Compound & Symmetry & Case & observed & Method & Average volume per atom [Å³/atom] \\
\hline
TiRu & P4/nmm & - & TiRu (Pm-3m): volume 14.42 Å³/atom (diffraction) & PBEsol & 14.5 \\
InSn$_{2}$ & #3 & - & - & PBEsol & 26.7 \\
rocksalt zinc oxide & #225 & - & ZnO (P63mc): volume 11.90 Å³/atom (293 K, diffraction) & PBE & 10.1 \\
ordered In$_{0.75}$Ga$_{0.25}$Sb & #215 & - & - & r2SCAN & 33.6 \\
titanium orthosilicate & #5 & - & - & PET-OMat-S (machine-learned potential) & 20.9 \\
Cr$_{2}$VTe$_{4}$ & #12 & - & - & MACE-MPA-0 (machine-learned potential) & 24.3 \\
BaPdNiAs$_{2}$ & #119 & +1% biaxial strain in the (110) plane & - & RPBE & 22.7 \\
SiGe & P3m1 & +2.4% biaxial strain in the (0001) plane & - & LDA & 21.6 \\
RuO2 & P42/mnm & at 4.5 GPa & RuO2 (P42/mnm) at ambient pressure: volume 10.46 Å³/atom (diffraction) & GFN1-xTB (tight binding) & 10.3 \\
Ni5Ga3 & Cmmm & -1% uniaxial strain along [001] & unstrained Ni5Ga3 (Cmmm): volume 11.92 Å³/atom (diffraction) & r2SCAN & 11.5 \\
BVO$_{4}$ & #65 & - & - & LDA & 7.9 \\
GaAl$_{2}$N$_{3}$ & #8 & Cm order with 44% unlike pairs & - & PBEsol & 10.8 \\